{"formula": "LiSbP2Se6", "sg": "P-31c, #163", "xc": "G0W0 from r2SCAN (with r2SCAN's spin-orbit coupling added)", "calculated min. direct gap (G0W0, incl. SOC) [eV]": 2.33, "calculated energy difference between the lowest direct and fundamental quasiparticle gaps (G₀W₀ including spin–orbit coupling) [eV]": 0.18}
{"formula": "CsRb(N3)2", "sg": "R-3m, #166", "xc": "DFT-r2SCAN", "heat of formation [eV per atom]": -0.15}
{"formula": "Ca3Pd2", "sg": "R-3, #148", "xc": "DFT-r2SCAN", "density [g/cm³]": 4.28, "E_compound − E_competing phases [meV/atom]": -18, "atomisation energy per atom [eV per atom]": 3.51, "Fermi-level density of states [per eV per atom]": 0.37}
{"formula": "Zr2N2Se", "sg": "P-3m1", "xc": "DFT-r2SCAN", "heat of formation [eV per atom]": -1.88}
{"formula": "Tl3InMo2O8", "sg": "C2, #5", "xc": "r2SCAN+rVV10", "heat of formation [eV per atom]": -1.65}
{"formula": "CsHBr2", "sg": "I4/mcm, #140", "xc": "the Bethe-Salpeter equation (on r2SCAN's bands)", "S_1 exciton binding energy (BSE) [eV]": 1.132, "first bright exciton energy above S_1 [meV]": 158, "energy spacing from the lowest singlet exciton (S_1) to the first nondark one [meV]": 158, "exciton singlet–triplet splitting [meV]": 1079.1}
{"formula": "LiMgN", "sg": "F-43m, #216", "expt.": "LiMgN (alloy, Fm-3m): band gap 3.3 eV", "xc": "DFT-r2SCAN", "calculated minimum vertical gap between the valence and conduction bands [eV]": 3.10}
{"formula": "Li4Mg2Pt3Ge3", "sg": "P3m1, #156", "xc": "DFT-r2SCAN", "average volume per atom [A^3/atom]": 14.5}
{"formula": "hexagonal LiZnSb", "expt.": "density 5.222 g/cm³ (GaGeLi type)", "xc": "r2SCAN+rVV10", "density [g/cm³]": 5.38, "E_compound − E_competing phases [meV/atom]": -52, "atomisation energy per atom [eV per atom]": 2.47}
{"formula": "NaNbTe2", "sg": "P63/mmc, #194", "xc": "r2SCAN+rVV10 with independent particles and G0W0's gap, where absorption reaches 1 per μm", "remark": "by direct transitions alone, 0.38 eV above the indirect gap", "absorption onset (α = 1 μm⁻¹) [eV]": 1.19}
{"formula": "KSn2", "sg": "P63/mmc, #194", "xc": "DFT-r2SCAN", "average volume per atom [A^3/atom]": 31.1}
{"formula": "BaLaON", "sg": "Cc", "xc": "r2SCAN+rVV10", "total magnetic moment per atom [μB per atom]": 0.00}